Calculated properties

With DFT (PBEsol), we obtain for Sn2Ge3Se2Te3 [R3m] an elastic constant C33 of 54.58 GPa, an elastic constant C44 of 13.92 GPa, a Poisson's ratio (Hill average) of 0.323, a longitudinal speed of sound in a polycrystal of 3.276 km/s, a transverse speed of sound in a polycrystal of 1.675 km/s and an elastic Debye temperature of 188.0 K.

With r2SCAN meta-GGA, we obtain for infinite-layer CuCaO$_2$ an elastic constant C33 of 200.0 GPa, an elastic constant C44 of 42.15 GPa, a Poisson's ratio (Hill average) of 0.270, a longitudinal speed of sound in a polycrystal of 7.034 km/s, a transverse speed of sound in a polycrystal of 3.949 km/s and an elastic Debye temperature of 576.1 K.

Calculations on Zn$_2$AuMg$_5$ [I4/mcm, No. 140] with DFT (PBEsol) yield an elastic constant C33 of 66.76 GPa, an elastic constant C44 of 35.32 GPa and a Poisson's ratio (Hill average) of 0.274.

With DFT (PBEsol), we obtain for Hf6Zn7 [R-3m] an elastic constant C33 of 198.2 GPa, an elastic constant C44 of 56.82 GPa, a Poisson's ratio (Hill average) of 0.286, a longitudinal speed of sound in a polycrystal of 4.156 km/s, a transverse speed of sound in a polycrystal of 2.274 km/s and an elastic Debye temperature of 294.8 K.

With GAM, we obtain for Ga$_5$In$_2$P$_3$Sb$_4$ [R3m, No. 160] an elastic constant C33 of 102.0 GPa, an elastic constant C44 of 27.74 GPa, a Poisson's ratio (Hill average) of 0.224 and a Vickers hardness (empirical estimate) of 4.688 GPa.

With DFT (PBEsol), we obtain for PtRh$_4$ [I4/m, No. 87] an elastic constant C33 of 457.0 GPa, an elastic constant C44 of 194.0 GPa, a Poisson's ratio (Hill average) of 0.270, a longitudinal speed of sound in a polycrystal of 5.908 km/s, a transverse speed of sound in a polycrystal of 3.318 km/s and an elastic Debye temperature of 458.4 K.

With DFT (PBEsol), we obtain for In$_2$CuAuTe$_4$ [I$\bar{4}$, No. 82] an elastic constant C33 of 65.39 GPa, an elastic constant C44 of 25.41 GPa and a Poisson's ratio (Hill average) of 0.340.

With r2SCAN meta-GGA, we obtain for Bi$_2$GaHf$_6$ [P$\bar{6}$2m, No. 189] an elastic constant C33 of 154.5 GPa, an elastic constant C44 of 64.39 GPa, a Poisson's ratio (Hill average) of 0.287, a longitudinal speed of sound in a polycrystal of 3.821 km/s, a transverse speed of sound in a polycrystal of 2.086 km/s and an elastic Debye temperature of 247.4 K.

With DFT (PBEsol), we obtain for SrPtGa3 [I4mm] an elastic constant C33 of 133.6 GPa, an elastic constant C44 of 35.44 GPa, a Poisson's ratio (Hill average) of 0.318, a longitudinal speed of sound in a polycrystal of 3.858 km/s, a transverse speed of sound in a polycrystal of 1.992 km/s and an elastic Debye temperature of 244.4 K.

With DFT (PBEsol), we obtain for Sn$_4$Rh [P4/nbm, No. 125] an elastic constant C33 of 87.91 GPa, an elastic constant C44 of 35.70 GPa, a Poisson's ratio (Hill average) of 0.316, a longitudinal speed of sound in a polycrystal of 3.716 km/s, a transverse speed of sound in a polycrystal of 1.927 km/s and an elastic Debye temperature of 226.7 K. As measured, Sn4Rh (P3121) has a Debye temperature of 270 K (single crystal, calorimetric, low-temperature specific heat).

With DFT (PBEsol), we obtain for Nb8Ni [I4/mmm] an elastic constant C33 of 268.6 GPa, an elastic constant C44 of 43.04 GPa, a Poisson's ratio (Hill average) of 0.385, a longitudinal speed of sound in a polycrystal of 5.323 km/s, a transverse speed of sound in a polycrystal of 2.301 km/s and an elastic Debye temperature of 302.4 K.

With HSE06 hybrid DFT, we obtain for Ni$_2$Ta$_5$Ti [P$\bar{4}$m2, No. 115] an elastic constant C33 of 397.6 GPa, an elastic constant C44 of 78.86 GPa, a highest zone-centre vibration of the computed cell of 361.6 cm⁻¹, a Poisson's ratio (Hill average) of 0.284, a longitudinal speed of sound in a polycrystal of 4.974 km/s and a transverse speed of sound in a polycrystal of 2.731 km/s.